DFT (PBEsol) gives Cs2LiIrBr6 (P-3m1) an isotropic shear modulus μ (Hill approximation) of 5.54 GPa, a VRH Young's modulus of 14.27 GPa, a C11 of 25.98 GPa, a C12 of 7.93 GPa and a C13 of 2.80 GPa. PET-OMat-S (machine-learned potential) predicts that ordered Ta2.5Nb0.5N5 (Amm2, #38) has a bulk modulus of 231 GPa. GAM gives W3Nb (Pmm2) a calculated VBM–CBM gap of 0.00 eV. PBEsol+U+D3(BJ)-ATM gives Pr2CaS3 (P-3m1, #164) a net spin moment of 0.95 μ_B/atom. MACE-MPA-0 (machine-learned potential) gives wurtzite CdO (P63mc) (+2% uniaxial strain along [1-100]) (remark: without LO-TO splitting) a maximum zone-center phonon frequency (no LO-TO splitting) of 412 1/cm. In the lab, unstrained CdO (rocksalt, Fm-3m) shows a highest zone-centre phonon of 262 cm⁻¹ (infrared measurements). DFT (PBEsol) gives PtTiZr (Imma, #74) a formation energy of -0.80 eV/atom. DFT (PBEsol) gives Cu2Te (P63/mmc, #194) (remark: without LO-TO splitting) a maximum zone-center phonon frequency (no LO-TO splitting) of 221 1/cm. HSE06 hybrid DFT gives GaFe (Pm-3m, #221) a formation energy of 0.18 eV/atom. SOGGA predicts that K5PS (P4/mmm, #123) has a bulk modulus of 19 GPa. DFT-LDA predicts that InZr5 (Cmmm, #65) (remark: doubtful: it includes the strain energy of another functional's geometry) has a formation energy of -0.16 eV/atom. DFT-LDA predicts that ZrNBr (R-3m) (remark: without LO-TO splitting) has a maximum zone-center phonon frequency (no LO-TO splitting) of 616 1/cm. DFT (PBEsol) gives AlLaSn (P63/mmc) a C44 of 56.49 GPa, a free-carrier plasma energy averaged over all directions of 2.282 eV, a basal-plane Drude plasma energy ħω_p of 2.445 eV, a Drude plasma energy ħω_p along the c axis of 1.915 eV, an orientationally averaged ρλ figure of merit of 55.85 10⁻¹⁶ Ω m² and a resistivity–mean free path product in the basal plane of 50.27 10⁻¹⁶ Ω m². r2SCAN meta-GGA gives Ir7Ti (Fm-3m, #225) a calculated VBM–CBM gap of 0.00 eV. DFT (PBEsol) gives TlRb4F5 (I4, #79) an average electron effective mass of 1.05 m_0. r2SCAN meta-GGA predicts that Bi3Ir4SbP4 (P1, #1) has a V/N of 19.6 Å³/atom. DFT (PBEsol) gives LiAu3La4 (P4/mmm, #123) a C33 of 55.27 GPa, a C44 of 19.71 GPa, a Poisson's ratio from the Hill-averaged bulk and shear moduli of 0.351, a longitudinal sound velocity vl (polycrystalline) of 2.776 km/s, a polycrystalline shear wave velocity of 1.329 km/s and a θD from elastic constants of 149.4 K. r²SCAN+SOC predicts that PbHgAu2Te4 (I-42m, #121) has an average DOS within approximately ±0.2 eV of the Fermi level of 0.323 states/eV per atom. HSE06 hybrid DFT gives VCu3S2Te2 (Cmm2, #35) a calculated VBM–CBM gap of 1.28 eV. PBEsol+D4+SOC predicts that Sr2SeF2 (I4/mmm, #139) has an average electron effective mass of 0.58 m_0. OFR2 predicts that CaPdCu4 (F-43m) has a V/N of 14.2 Å³/atom. PET-OMat-S (machine-learned potential) predicts that CoRuZrSc (P4mm, #99) has a V/N of 16.5 Å³/atom. DFT-LDA gives TaYAs (I4/mmm, #139) (+0.75% biaxial strain in the (001) plane) an average DOS within approximately ±0.2 eV of the Fermi level of 0.658 states/eV per atom. AM05 predicts that MgScBa (Imma, #74) (remark: doubtful: it includes the strain energy of another functional's geometry) has a formation energy of 0.16 eV/atom. PET-MAD-S 1.6 (machine-learned potential) gives HgO2 (Pa-3) a V/N of 13.7 Å³/atom. When HgO2 (Pbca) is measured, the volume is 14.62 Å³/atom (diffraction). HSE06 hybrid DFT predicts that ordered LiTlS0.5Te1.5 (C2, #5) (-0.5% biaxial strain in the (001) plane) has a calculated VBM–CBM gap of 1.35 eV. HSE06 hybrid DFT predicts that ordered Mg0.5Zn0.5O (P-6m2, #187) has a calculated VBM–CBM gap of 2.95 eV. Experimentally, Mg0.5Zn0.5O (alloy) has a band gap of 4.5 eV (film). DFT (PBEsol) gives Zn3Cd3S2Te4 (P3m1, #156) a formation energy of -0.43 eV/atom. SevenNet-l3i5 (machine-learned potential) gives SnGeSiO6 (P312, #149) (-1.5% biaxial strain in the (0001) plane) a V/N of 9.8 Å³/atom. BLYP gives PtLaMg (P4/nmm, #129) a calculated VBM–CBM gap of 0.00 eV. PET-MAD-S 1.6 (machine-learned potential) gives InMg2 (I4/mmm, #139) a softest optical mode frequency at q = 0 (negative if unstable) of 109.5 1/cm. r2SCAN meta-GGA gives W2Co3Al (Cmmm) (-1.2% biaxial strain in the (001) plane) (remark: without LO-TO splitting) a maximum zone-center phonon frequency (no LO-TO splitting) of 454 1/cm. r²SCAN+D3(BJ) predicts that TlCl2Br (Cm) (remark: without LO-TO splitting) has a maximum zone-center phonon frequency (no LO-TO splitting) of 242 1/cm.